DFT results

Q: What does r2SCAN meta-GGA give for antiperovskite rubidium auride oxide?
A: The volume is 33.4 Å³ per atom.
In experiments on it, the volume is 33.29 Å³/atom (diffraction).

Q: What does r2SCAN meta-GGA give for Ba5Nb3O13 [P63/m]?
A: The volume is 19.3 Å³ per atom.

Q: What does r2SCAN meta-GGA give for Li2MgCl4 [Fd-3m]?
A: The volume is 20.5 Å³ per atom.

Q: What does LAK give for Sr32Mg15SiP32 [Cm]?
A: The volume is 27.2 Å³ per atom.

Q: What does r2SCAN+rVV10 give for KLiSc2Te4 [R-3m]?
A: The volume is 28.8 Å³ per atom.

Task: estimate the r2SCAN meta-GGA result for Pd3ThS4 [Pm-3n].
Answer: volume 19.1 Å³ per atom

Q: What does r2SCAN meta-GGA give for Ca2PbO4 [Fd-3m]?
A: The volume is 15.1 Å³ per atom.
In experiments on Ca2PbO4 (Pbam), the volume is 13.73 Å³/atom (diffraction).

Q: What does r2SCAN meta-GGA give for CsLi2AlO3 [Ama2]?
A: The volume is 13.1 Å³ per atom.

Task: estimate the HSE06 hybrid DFT result for Ag3Al2Si3BO12 [Cc].
Answer: volume 16.9 Å³ per atom

Task: estimate the r2SCAN meta-GGA result for CaAlCrO4 [Pnma].
Answer: volume 9.8 Å³ per atom

Q: What does r2SCAN meta-GGA give for Sr4Nb4O13(O2) [P21] (no spin)?
A: The volume is 13.7 Å³ per atom.

Q: What does r2SCAN+rVV10 give for CsZr12Ge12Sb8Te4 [Fmmm]?
A: The volume is 24.8 Å³ per atom.

Task: estimate the HSEsol result for Mg8Zn3GaSe12 [Cm].
Answer: volume 24.9 Å³ per atom

Q: What does r2SCAN meta-GGA give for CsMg2Rh8Ge2As3 [P4/mmm]?
A: The volume is 17.5 Å³ per atom.

Task: estimate the r2SCAN+U result for Cr7IrTa8O32 [P-1].
Answer: volume 10.8 Å³ per atom

Task: estimate the r2SCAN+D4 result for Ga9Sb7Se9 [P3].
Answer: volume 29.7 Å³ per atom